Computed values

According to r²SCAN+D3(BJ), NbCl₂I₂ [Immm] has a volume of 30 A^3/atom. According to PBE, ordered Mg₀.₅Zn₀.₅Se [P3m1] (-1% uniaxial strain along [1-100]) has a volume of 25 A^3/atom. According to r²SCAN, NaMnBi [P4/nmm] (+1.5% biaxial strain in the (110) plane) has a volume of 27 A^3/atom. According to SCAN, BaPd₂PAs [P4mm] has a volume of 21 A^3/atom. In experiments on Tl (P63/mmc), the volume is 28.57 Å³/atom (297 K, diffraction). At the PBE level, Tl [Fm-3m] shows a volume of 31 A^3/atom. When Li2TiF6 (P42/mnm) is measured, the volume is 10.64 Å³/atom (diffraction). According to r²SCAN, Li₂TiF₆ [P4₂/mnm] has a volume of 11 A^3/atom. According to PBEsol, WMoIrO₉ [P4mm] has a volume of 14 A^3/atom. According to PBEsol, NaSnS₂ [Imma] has a volume of 21 A^3/atom. According to SevenNet-0 (machine-learned potential), Lu₄PdCd [F-43m] has a volume of 25 A^3/atom. Experimentally, unstrained SrFCl (P4/nmm) has a volume of 19.74 Å³/atom (diffraction). At the PET-MAD-S 1.6 (machine-learned potential) level, matlockite-type SrFCl [P4/nmm] (+3% uniaxial strain along [100]) shows a volume of 20 A^3/atom. According to r²SCAN, PbGe9 [Imm2] has a volume of 24 A^3/atom. At the PBE+D3(BJ) level, ordered W₀.₅Mo₀.₅O₂ [P-6m2] shows a volume of 11 A^3/atom. At the PBE+U level, ordered BaZr₀.₅Ti₀.₅O₃ [P4/mmm] shows a volume of 14 A^3/atom. At the PBEsol level, Na₂MnF₆ [Fm-3m] shows a volume of 12 A^3/atom. At the PBE+D3(BJ) level, BiSbTe₃ [Cm] shows a volume of 32 A^3/atom. At the PW91 level, Sr2Zn5Cd5 [P-6m2] shows a volume of 21 A^3/atom.